DFT results

NiHfSi (Pnma, No. 62)
functional: r2SCAN, harmonic
lowest optical phonon at Γ (negative if imaginary) by r2SCAN: 110 cm⁻¹
highest phonon at Γ without the LO shift by r2SCAN: 405 cm⁻¹
lowest phonon among the waves that double the cell (negative if imaginary) by r2SCAN: 74 cm⁻¹
most imaginary phonon (negative, or 0 if there is none) by r2SCAN: 0 cm⁻¹
top of the phonon spectrum by r2SCAN: 419 cm⁻¹
mean phonon frequency by r2SCAN: 226 cm⁻¹

W3Gd2O12 (P2_13, No. 198)
functional: harmonic phonons (r2SCAN, with PBEsol+U's Born charges)
lowest optical phonon at Γ (negative if imaginary) by r2SCAN: 31 cm⁻¹
highest phonon at Γ without the LO shift by r2SCAN: 1010 cm⁻¹
lowest phonon among the waves that double the cell (negative if imaginary) by r2SCAN: 28 cm⁻¹
most imaginary phonon (negative, or 0 if there is none) by r2SCAN: 0 cm⁻¹
top of the phonon spectrum by r2SCAN: 1010 cm⁻¹
mean phonon frequency by r2SCAN: 357 cm⁻¹

Nb2CuO6 (I222, No. 23)
functional: harmonic phonons (r2SCAN, with PBEsol+U's Born charges)
lowest optical phonon at Γ (negative if imaginary) by r2SCAN: 52 cm⁻¹
highest phonon at Γ without the LO shift by r2SCAN: 909 cm⁻¹
lowest phonon among the waves that double the cell (negative if imaginary) by r2SCAN: 50 cm⁻¹
most imaginary phonon (negative, or 0 if there is none) by r2SCAN: 0 cm⁻¹
top of the phonon spectrum by r2SCAN: 920 cm⁻¹
mean phonon frequency by r2SCAN: 366 cm⁻¹

Ti2AlNi4Li5O12 (C2, No. 5)
functional: harmonic phonons (r2SCAN, with PBEsol+U's Born charges)
lowest optical phonon at Γ (negative if imaginary) by r2SCAN: 136 cm⁻¹
highest phonon at Γ without the LO shift by r2SCAN: 723 cm⁻¹
lowest phonon among the waves that double the cell (negative if imaginary) by r2SCAN: 70 cm⁻¹
most imaginary phonon (negative, or 0 if there is none) by r2SCAN: 0 cm⁻¹
top of the phonon spectrum by r2SCAN: 729 cm⁻¹
mean phonon frequency by r2SCAN: 379 cm⁻¹

Ti2NbB6 (P6/mmm)
functional: r2SCAN, harmonic
lowest optical phonon at Γ (negative if imaginary) by r2SCAN: 285 cm⁻¹
highest phonon at Γ without the LO shift by r2SCAN: 916 cm⁻¹
lowest phonon among the waves that double the cell (negative if imaginary) by r2SCAN: 195 cm⁻¹
most imaginary phonon (negative, or 0 if there is none) by r2SCAN: 0 cm⁻¹
top of the phonon spectrum by r2SCAN: 916 cm⁻¹
mean phonon frequency by r2SCAN: 531 cm⁻¹

SiO2 (I-42d, No. 122)
functional: r2SCAN, harmonic
lowest optical phonon at Γ (negative if imaginary) by r2SCAN: 143 cm⁻¹
highest phonon at Γ without the LO shift by r2SCAN: 1130 cm⁻¹
lowest phonon among the waves that double the cell (negative if imaginary) by r2SCAN: 37 cm⁻¹
most imaginary phonon (negative, or 0 if there is none) by r2SCAN: 0 cm⁻¹
top of the phonon spectrum by r2SCAN: 1236 cm⁻¹
mean phonon frequency by r2SCAN: 568 cm⁻¹
experiment: SiO2 (P42/mnm): highest zone-centre phonon 966.2 cm⁻¹ (Raman)

Al4AuLaGe2 (R-3m, No. 166), element: Au
functional: r2SCAN, harmonic
lowest optical phonon at Γ (negative if imaginary) by r2SCAN: 55 cm⁻¹
highest phonon at Γ without the LO shift by r2SCAN: 298 cm⁻¹
lowest phonon among the waves that double the cell (negative if imaginary) by r2SCAN: 38 cm⁻¹
most imaginary phonon (negative, or 0 if there is none) by r2SCAN: 0 cm⁻¹
top of the phonon spectrum by r2SCAN: 364 cm⁻¹
mean phonon frequency by r2SCAN: 196 cm⁻¹

Tc2Re3Mo3Zr4 (P-6m2, No. 187)
functional: r2SCAN, harmonic
lowest optical phonon at Γ (negative if imaginary) by r2SCAN: 85 cm⁻¹
highest phonon at Γ without the LO shift by r2SCAN: 305 cm⁻¹
lowest phonon among the waves that double the cell (negative if imaginary) by r2SCAN: 37 cm⁻¹
most imaginary phonon (negative, or 0 if there is none) by r2SCAN: 0 cm⁻¹
top of the phonon spectrum by r2SCAN: 305 cm⁻¹
mean phonon frequency by r2SCAN: 154 cm⁻¹

Tl2GeTe4 (Pnma, No. 62), element: Tl
functional: r2SCAN+rVV10, harmonic
lowest optical phonon at Γ (negative if imaginary) by r2SCAN: 11 cm⁻¹
highest phonon at Γ without the LO shift by r2SCAN: 233 cm⁻¹
lowest phonon among the waves that double the cell (negative if imaginary) by r2SCAN: 11 cm⁻¹
most imaginary phonon (negative, or 0 if there is none) by r2SCAN: 0 cm⁻¹
top of the phonon spectrum by r2SCAN: 233 cm⁻¹
mean phonon frequency by r2SCAN: 83 cm⁻¹

W11Ga6Te6S22 (P-6, No. 174)
functional: r2SCAN+rVV10, harmonic
lowest optical phonon at Γ (negative if imaginary) by r2SCAN: -1 cm⁻¹
highest phonon at Γ without the LO shift by r2SCAN: 445 cm⁻¹
lowest phonon among the waves that double the cell (negative if imaginary) by r2SCAN: -1 cm⁻¹
top of the phonon spectrum by r2SCAN: 445 cm⁻¹

RaGe2Te5 (Fd-3m)
functional: r2SCAN+rVV10, harmonic
lowest optical phonon at Γ (negative if imaginary) by r2SCAN: -20 cm⁻¹
highest phonon at Γ without the LO shift by r2SCAN: 254 cm⁻¹
most imaginary phonon (negative, or 0 if there is none) by r2SCAN: -20 cm⁻¹
top of the phonon spectrum by r2SCAN: 255 cm⁻¹

Be4Hf3LuGe3Si (P-6m2, No. 187)
functional: r2SCAN, harmonic
lowest optical phonon at Γ (negative if imaginary) by r2SCAN: 108 cm⁻¹
highest phonon at Γ without the LO shift by r2SCAN: 678 cm⁻¹
lowest phonon among the waves that double the cell (negative if imaginary) by r2SCAN: 78 cm⁻¹
most imaginary phonon (negative, or 0 if there is none) by r2SCAN: 0 cm⁻¹
top of the phonon spectrum by r2SCAN: 694 cm⁻¹
mean phonon frequency by r2SCAN: 293 cm⁻¹

GaLuO3 (P6_3cm, No. 185)
functional: r2SCAN, harmonic
lowest optical phonon at Γ (negative if imaginary) by r2SCAN: 76 cm⁻¹
highest phonon at Γ without the LO shift by r2SCAN: 720 cm⁻¹
lowest phonon among the waves that double the cell (negative if imaginary) by r2SCAN: 50 cm⁻¹
most imaginary phonon (negative, or 0 if there is none) by r2SCAN: 0 cm⁻¹
top of the phonon spectrum by r2SCAN: 720 cm⁻¹
mean phonon frequency by r2SCAN: 347 cm⁻¹

TaCu3 (P4/nmm)
functional: r2SCAN, harmonic
lowest optical phonon at Γ (negative if imaginary) by r2SCAN: 67 cm⁻¹
highest phonon at Γ without the LO shift by r2SCAN: 247 cm⁻¹
lowest phonon among the waves that double the cell (negative if imaginary) by r2SCAN: 32 cm⁻¹
most imaginary phonon (negative, or 0 if there is none) by r2SCAN: 0 cm⁻¹
top of the phonon spectrum by r2SCAN: 247 cm⁻¹
mean phonon frequency by r2SCAN: 156 cm⁻¹

WSrSiN4 (P6_3, No. 173)
functional: r2SCAN, harmonic
lowest optical phonon at Γ (negative if imaginary) by r2SCAN: 56 cm⁻¹
highest phonon at Γ without the LO shift by r2SCAN: 1105 cm⁻¹
lowest phonon among the waves that double the cell (negative if imaginary) by r2SCAN: 40 cm⁻¹
most imaginary phonon (negative, or 0 if there is none) by r2SCAN: 0 cm⁻¹
top of the phonon spectrum by r2SCAN: 1108 cm⁻¹
mean phonon frequency by r2SCAN: 441 cm⁻¹

In8Ag6Cu3Eu2 (R-3m, No. 166)
functional: r2SCAN, harmonic
lowest optical phonon at Γ (negative if imaginary) by r2SCAN: 43 cm⁻¹
highest phonon at Γ without the LO shift by r2SCAN: 169 cm⁻¹
lowest phonon among the waves that double the cell (negative if imaginary) by r2SCAN: 39 cm⁻¹
most imaginary phonon (negative, or 0 if there is none) by r2SCAN: 0 cm⁻¹
top of the phonon spectrum by r2SCAN: 186 cm⁻¹
mean phonon frequency by r2SCAN: 99 cm⁻¹